{"formula": "CsPb2F5", "sg": "I4/mmm", "xc": "rev-vdW-DF2", "isotropic shear modulus μ (Hill approximation) [GPa]": 8.20, "Hill-averaged Young's modulus [GPa]": 22.55, "elastic tensor component C11 [GPa]": 89.23, "elastic tensor component C12 [GPa]": 41.63, "elastic tensor component C13 [GPa]": 6.37}
{"formula": "Nb2Ta4Mo3", "sg": "P-3m1", "xc": "SevenNet-0 (machine-learned potential)", "isotropic shear modulus μ (Hill approximation) [GPa]": 27.05, "Hill-averaged Young's modulus [GPa]": 77.90, "elastic tensor component C11 [GPa]": 248.0, "elastic tensor component C12 [GPa]": 196.2, "elastic tensor component C13 [GPa]": 199.7, "elastic tensor component C33 [GPa]": 262.2}
{"formula": "In2AlPAs2", "sg": "Pm", "xc": "PET-OMAD-S (machine-learned potential)", "isotropic shear modulus μ (Hill approximation) [GPa]": 28.87, "Hill-averaged Young's modulus [GPa]": 74.93, "Poisson's ratio from the Hill-averaged bulk and shear moduli": 0.298, "empirically estimated Vickers hardness [GPa]": 4.359, "isotropic aggregate VP [km s⁻¹]": 4.589, "vt (polycrystal) [km s⁻¹]": 2.463}
{"formula": "V3Ta4", "sg": "R-3", "xc": "PET-OMAD-S (machine-learned potential)", "isotropic shear modulus μ (Hill approximation) [GPa]": 24.80, "Hill-averaged Young's modulus [GPa]": 70.96, "elastic tensor component C11 [GPa]": 201.0, "elastic tensor component C12 [GPa]": 153.2, "elastic tensor component C13 [GPa]": 156.3, "elastic tensor component C33 [GPa]": 200.3}
{"formula": "Ba4Al6O12S", "sg": "I-43m", "xc": "PBEsol", "isotropic shear modulus μ (Hill approximation) [GPa]": 36.81, "Hill-averaged Young's modulus [GPa]": 96.47, "elastic tensor component C11 [GPa]": 120.4, "elastic tensor component C12 [GPa]": 66.87, "elastic tensor component C44 [GPa]": 45.57}
{"formula": "Co5Cu2Al7", "sg": "P4/mmm", "xc": "MACE-MPA-0 (machine-learned potential)", "isotropic shear modulus μ (Hill approximation) [GPa]": 85.54, "Hill-averaged Young's modulus [GPa]": 219.7, "elastic tensor component C11 [GPa]": 256.2, "elastic tensor component C12 [GPa]": 123.4, "elastic tensor component C13 [GPa]": 137.9, "elastic tensor component C33 [GPa]": 219.6}
{"formula": "Nb2WTiO8", "sg": "Cmmm", "xc": "SevenNet-0 (machine-learned potential)", "isotropic shear modulus μ (Hill approximation) [GPa]": 55.04, "Hill-averaged Young's modulus [GPa]": 149.8, "Poisson's ratio from the Hill-averaged bulk and shear moduli": 0.360, "isotropic aggregate VP [km s⁻¹]": 6.334, "vt (polycrystal) [km s⁻¹]": 2.959, "Debye characteristic temperature from elastic data [K]": 433.1}
{"formula": "CrTa4NbB6", "sg": "P2/m", "case": "keeping the CrTa4NbC6 lattice", "xc": "PET-OMat-S (machine-learned potential)", "isotropic shear modulus μ (Hill approximation) [GPa]": 178.2, "Hill-averaged Young's modulus [GPa]": 452.1, "Poisson's ratio from the Hill-averaged bulk and shear moduli": 0.268, "isotropic aggregate VP [km s⁻¹]": 6.908, "vt (polycrystal) [km s⁻¹]": 3.889, "Debye characteristic temperature from elastic data [K]": 579.9}
{"formula": "Ba10N4SeS3", "sg": "P1", "xc": "PET-OMAD-S (machine-learned potential)", "isotropic shear modulus μ (Hill approximation) [GPa]": 14.43, "Hill-averaged Young's modulus [GPa]": 38.03, "Poisson's ratio from the Hill-averaged bulk and shear moduli": 0.318, "isotropic aggregate VP [km s⁻¹]": 3.310, "vt (polycrystal) [km s⁻¹]": 1.712, "Debye characteristic temperature from elastic data [K]": 183.5}
{"formula": "TiRu2Ni", "sg": "P4/mmm", "xc": "MACE-MPA-0 (machine-learned potential)", "isotropic shear modulus μ (Hill approximation) [GPa]": 74.32, "Hill-averaged Young's modulus [GPa]": 198.2, "elastic tensor component C11 [GPa]": 301.6, "elastic tensor component C12 [GPa]": 169.4, "elastic tensor component C13 [GPa]": 180.9, "elastic tensor component C33 [GPa]": 192.6}
{"formula": "Ac2HfN2O2", "sg": "I4/mmm", "xc": "PBEsol", "isotropic shear modulus μ (Hill approximation) [GPa]": 82.35, "Hill-averaged Young's modulus [GPa]": 210.5, "elastic tensor component C11 [GPa]": 297.1, "elastic tensor component C12 [GPa]": 66.15, "elastic tensor component C13 [GPa]": 99.78}
{"formula": "iron oxyfluoride", "sg": "P41212", "xc": "PBEsol", "remark": "not the ground state; doubtful", "isotropic shear modulus μ (Hill approximation) [GPa]": 57.59, "Hill-averaged Young's modulus [GPa]": 142.8, "elastic tensor component C11 [GPa]": 134.0, "elastic tensor component C12 [GPa]": 66.08, "elastic tensor component C13 [GPa]": 65.93, "elastic tensor component C33 [GPa]": 164.4}
{"formula": "gadolinium oxide", "sg": "P63/mmc", "xc": "LC-ωPBE", "isotropic shear modulus μ (Hill approximation) [GPa]": 57.66, "Hill-averaged Young's modulus [GPa]": 152.0, "elastic tensor component C11 [GPa]": 238.1, "elastic tensor component C12 [GPa]": 140.7, "elastic tensor component C13 [GPa]": 82.32, "elastic tensor component C33 [GPa]": 191.8, "experiment": "Gd2O3 (C2/m): Young's modulus = 157 GPa (powder, sonic resonance); Gd2O3 (monoclinic, C2/m): shear modulus = 58 GPa (polycrystal, 293 K, zero porosity, read from graph)"}
{"formula": "carbon dioxide", "sg": "P42/mnm", "xc": "rVV10", "isotropic shear modulus μ (Hill approximation) [GPa]": 4.57, "Hill-averaged Young's modulus [GPa]": 11.89, "elastic tensor component C11 [GPa]": 11.29, "elastic tensor component C12 [GPa]": 8.65, "elastic tensor component C13 [GPa]": 8.89, "experiment": "CO2 (solid, Pa-3): Young's modulus = 13.12 GPa (80 K)"}
{"formula": "dicobalt phosphide", "sg": "I4/mmm", "xc": "PBEsol", "isotropic shear modulus μ (Hill approximation) [GPa]": 121.4, "Hill-averaged Young's modulus [GPa]": 313.0, "max. Γ phonon freq. (computed cell) [cm⁻¹]": 445.8, "Poisson's ratio from the Hill-averaged bulk and shear moduli": 0.289, "isotropic aggregate VP [km s⁻¹]": 7.403, "vt (polycrystal) [km s⁻¹]": 4.030}
{"formula": "CuNi4In", "sg": "P-6m2", "xc": "SevenNet-l3i5 (machine-learned potential)", "isotropic shear modulus μ (Hill approximation) [GPa]": 31.37, "Hill-averaged Young's modulus [GPa]": 88.03, "elastic tensor component C11 [GPa]": 223.5, "elastic tensor component C12 [GPa]": 147.1, "elastic tensor component C13 [GPa]": 76.25, "elastic tensor component C33 [GPa]": 313.2}
{"formula": "Ca8Rh", "sg": "Fm-3m", "xc": "r²SCAN", "isotropic shear modulus μ (Hill approximation) [GPa]": 8.46, "Hill-averaged Young's modulus [GPa]": 22.12, "elastic tensor component C11 [GPa]": 25.61, "elastic tensor component C12 [GPa]": 15.87, "elastic tensor component C44 [GPa]": 12.24, "Poisson's ratio from the Hill-averaged bulk and shear moduli": 0.307}
{"formula": "Au4Cu3", "sg": "I4/mmm", "xc": "EAM (force field)", "remark": "doubtful: it relaxed to a cell whose proportions differ from the given one's by over 8%", "isotropic shear modulus μ (Hill approximation) [GPa]": 32.74, "Hill-averaged Young's modulus [GPa]": 91.34, "elastic tensor component C11 [GPa]": 187.4, "elastic tensor component C12 [GPa]": 113.4, "elastic tensor component C13 [GPa]": 137.9, "elastic tensor component C33 [GPa]": 152.0}
{"formula": "Pt2TiTeSe5", "sg": "Cm", "xc": "PBEsol", "isotropic shear modulus μ (Hill approximation) [GPa]": 21.38, "Hill-averaged Young's modulus [GPa]": 54.78, "Poisson's ratio from the Hill-averaged bulk and shear moduli": 0.281, "isotropic aggregate VP [km s⁻¹]": 2.905, "vt (polycrystal) [km s⁻¹]": 1.603, "Debye characteristic temperature from elastic data [K]": 191.9}
{"formula": "Ta2Ag", "sg": "Fmmm", "xc": "PET-OMAD-S (machine-learned potential)", "isotropic shear modulus μ (Hill approximation) [GPa]": 42.47, "Hill-averaged Young's modulus [GPa]": 117.4, "Poisson's ratio from the Hill-averaged bulk and shear moduli": 0.382, "isotropic aggregate VP [km s⁻¹]": 3.835, "vt (polycrystal) [km s⁻¹]": 1.677, "Debye characteristic temperature from elastic data [K]": 218.3}
{"formula": "Ag2CdGeS4", "sg": "I-42m", "xc": "PET-MAD-S 1.6 (machine-learned potential)", "isotropic shear modulus μ (Hill approximation) [GPa]": 14.97, "Hill-averaged Young's modulus [GPa]": 41.23, "elastic tensor component C11 [GPa]": 67.14, "elastic tensor component C12 [GPa]": 51.65, "elastic tensor component C13 [GPa]": 48.79, "elastic tensor component C33 [GPa]": 71.66}
{"formula": "WMoAuAl5", "sg": "Pmm2", "xc": "PET-MAD-S 1.6 (machine-learned potential)", "isotropic shear modulus μ (Hill approximation) [GPa]": 88.00, "Hill-averaged Young's modulus [GPa]": 220.8, "Poisson's ratio from the Hill-averaged bulk and shear moduli": 0.255, "isotropic aggregate VP [km s⁻¹]": 5.646, "vt (polycrystal) [km s⁻¹]": 3.238, "Debye characteristic temperature from elastic data [K]": 433.0}
{"formula": "LaAg2BiO2Se2", "sg": "P4mm", "xc": "PBEsol", "isotropic shear modulus μ (Hill approximation) [GPa]": 31.68, "Hill-averaged Young's modulus [GPa]": 83.79, "elastic tensor component C11 [GPa]": 143.3, "elastic tensor component C12 [GPa]": 65.28, "elastic tensor component C13 [GPa]": 55.39}
{"formula": "RbK4CuAs2", "sg": "R-3m", "case": "on the lattice of RbK4CuSb2", "xc": "r²SCAN", "isotropic shear modulus μ (Hill approximation) [GPa]": 4.17, "Hill-averaged Young's modulus [GPa]": 10.51, "elastic tensor component C11 [GPa]": 21.15, "elastic tensor component C12 [GPa]": 8.64, "elastic tensor component C13 [GPa]": 2.85}